| formula | symmetry | system | lab value | method | remark | calculated bandgap energy [eV] |
|---|---|---|---|---|---|---|
| wurtzite-stannite ZnCu2SiS4 | - | - | band gap 2.99 eV (wurtz-stannite, indirect, E perpendicular to c, extrapolated to 0 K) | HSE06 | - | 2.7 |
| AlBN2 | P-4m2, no. 115 | - | - | SCAN+rVV10 | - | 3.2 |
| Nb4SnGe5 | R3m, no. 160 | - | - | HSE06 | - | 0.0 |
| SrAg2SiS4 | I222 | - | SrAg2SiS4 (tetragonal, I-42m): band gap 2.08 eV | PBEsol | - | 0.6 |
| RhLi2Sb | F-43m, no. 216 | - | - | HSE06 | - | 0.0 |
| La3Sr2BaN3O3 | Cm, no. 8 | - | - | vdW-DF2 | - | 1.6 |
| Al5N2As3 | Imm2, no. 44 | - | - | mBEEF | - | 0.0 |
| CoZrMg | Cmcm, no. 63 | at 9 GPa | - | HSE06 | - | 0.0 |
| V2WS2Se4 | Cm, no. 8 | - | - | r2SCAN | - | 0.0 |
| CrNi2 | Cmcm | on the lattice of WNi2 | - | HSE06 | - | 0.0 |
| pyrite FeS2 | - | - | - | DSH | - | 2.5 |
| Al2PtNb | P4/mmm, no. 123 | +0.75% strain applied along the [001] axis | - | HISS | - | 0.0 |
| CuCo3W2 | R-3m, no. 166 | keeping the Nb2Co3Cu lattice | - | AM05 | - | 0.0 |
| ScLa4 | R-3m, no. 166 | - | - | HSE06 | - | 0.0 |
| RhK2CsCl6 | R-3, no. 148 | at 6 GPa | - | N12-SX | - | 3.7 |
| CdBaS2O8 | R-3, no. 148 | - | - | DD-r²SCANH | - | 8.8 |
| Ni2PtCoN | P4/mmm, no. 123 | - | - | AM05 | not the ground state | 0.0 |
| Al4SrBa | Imm2, no. 44 | - | - | TM | - | 0.0 |
| MoZnO4 | I41/a, no. 88 | at 12 GPa | MoZnO4 (P2/c): optical gap 3.17 eV (at an unstated temperature, by optical absorption, on a powder of microcrystals) | B1WC | - | 2.7 |
| Al2B3N5 | R3m, no. 160 | - | - | DD-RSH-CAM | - | 4.9 |
| rock-salt PbSe | Fm-3m | -2.4% biaxial strain in the (110) plane | unstrained PbSe (Fm-3m): band gap 0.27 eV (powder, diffuse reflectance) | HSE12 | - | 0.6 |
| NaHgI3 | C2/m | - | - | PBE0-1/3 | - | 3.7 |
| MgSr5S6 | C2/m, no. 12 | -1.2% strain applied along the [010] axis | - | HSE06 | - | 3.5 |
| antiperovskite SnSr3O | Pm-3m, no. 221 | - | - | HSE12 | - | 0.4 |
| LiNbO3-type TaLiO3 | - | - | band gap 4.6 eV | HSE06 | - | 4.9 |
| NiV5 | P2/m, no. 10 | (001) plane strained biaxially by +0.5% | - | HISS | - | 0.0 |
| AlMoSi | P3212, no. 153 | keeping the TaAlSi lattice | - | HISS | - | 0.0 |
| H2HgF4 | C2/m | - | - | HSE06+D3 | doubtful: two programs disagree under rVV10 | 4.5 |
| Mg3N2 | P63/mmc, no. 194 | - | Mg3N2 (Ia-3): band gap 2.8 eV | HSE06 | - | 2.5 |
| SnSb2S2Te2 | R3m, no. 160 | +2.4% strain applied along the [1-100] axis | - | LDA | - | 0.0 |
| NbTl2RbSe4 | I-42m, no. 121 | at 1 GPa | - | r²SCANh | - | 2.7 |
| Pd4HfLu3 | Cm, no. 8 | - | - | HSE06 | - | 0.0 |